Calculated properties

tetragonal Nb6 Pt1 W1 in I4/mmm / DFT-r2SCAN / lattice constant a 4.609 Å / c-axis lattice parameter 13.06 Å
rhombohedral Ca3 Pd2 in R3̄, neutral Pd antisite on the Ca site (14-fold site), supercell of 30 atoms, under calcium-rich conditions / DFT-HSE06 (remark: doubtful: it includes the strain energy of another functional's geometry) / ΔEf 1.63 eV
antiperovskite Y₃SnC / DFT-PBEsol / mean density of states in a window of roughly ±0.4 eV centred on EF 0.421 states/eV per atom
trigonal aluminum selenide (Al₂Se₃) in P3m1 / PET-MAD-S 1.6+D3(BJ) (machine-learned potential) / average volume per atom 22.8 Å³/atom; vs experiment: Al2Se3 (Cc): volume = 24.63 Å³/atom (diffraction)
(112̄0)-oriented hexagonal Ag1 Al1 Co2 surface in P6̄m2, 8.0 Å thick film / HISS / mean density of states in a window of roughly ±0.2 eV centred on EF 0.245 states/eV per atom / spin polarization near EF -10.22 % / largest on-site spin moment 1.967 μ_B
Cr2 O6 Te1, (001)-oriented film, film thickness ~9 Å / DFT-HSE06 / CBM depth below vacuum 5.39 eV
(001)-oriented monoclinic C4 Ti2 V3 surface in C2/m, 6.3 Å thick film / HISS / calculated band gap 0.00 eV
Y4Co4InGa in C2 / PBEsol+DMFT / largest persistent d-electron local moment in the paramagnet 0.268 μ_B / largest instantaneous d-electron local moment 1.461 μ_B / QP mass enhancement 1.364
tetragonal Ge1 Ta2 in I4/mcm / vdW-DF3-opt2 / mean density of states in a window of roughly ±0.2 eV centred on EF 0.601 states/eV per atom
cubic Co4 Sb12 Sn1 in Im3̄, Zn-for-Co substitution, 1/8 substitution / DFT-HSE06 / mean density of states in a window of roughly ±0.4 eV centred on EF 0.269 states/eV per atom
CsYMnBr6 in P312, (11-20) surface, 14.0 Å film / DFT-HSE06 / net magnetic moment μ 0.56 μB/atom
rhombohedral calcium iodide (CaI₂) in R3̄m, Se-for-I substitution, 1/24 substitution / DFT (LDA) (remark: doubtful: differences from other cells or methods may come from unequal k-meshes, smearings or other settings) / largest on-site spin moment 0.759 μ_B
(010)-oriented monoclinic Ba2 H1 P1 Pd1 surface in P2₁/m, 6.6 Å thick film / EV93 / CBM depth below vacuum 1.53 eV
Nb5Ru6Pd in Immm / PET-OMAD-S (machine-learned potential) / average volume per atom 15.2 Å³/atom
Heusler TiCo2Al in Fm-3m, Cr substituting for Ti, 1 in 8 / DFT-PBEsol / mean density of states in a window of roughly ±0.4 eV centred on EF 0.583 states/eV per atom / spin polarization near EF 47.33 % / net μ_spin per cell 9.888 μ_B / largest on-site spin moment 1.967 μ_B
tetragonal Nb1 Pt9 Zn2 in P4/mmm, neutral Pt vacancy defect (site 3 of 4), 24 atoms per supercell / r²SCAN+SOC / mean density of states in a window of roughly ±0.4 eV centred on EF 0.634 states/eV per atom